{"compound": "KYF4", "space_group": "R-3m", "method": "SevenNet-0 (machine-learned potential)", "remark": "without LO-TO splitting", "maximum zone-center phonon frequency (no LO-TO splitting) [cm⁻¹]": 427}
{"compound": "thorium brannerite (Ti2ThO6)", "method": "r²SCAN", "remark": "without LO-TO splitting", "maximum zone-center phonon frequency (no LO-TO splitting) [cm⁻¹]": 763, "measured": "highest zone-centre phonon = 765 cm⁻¹ (brannerite (monoclinic), ceramic, Raman spectroscopy)"}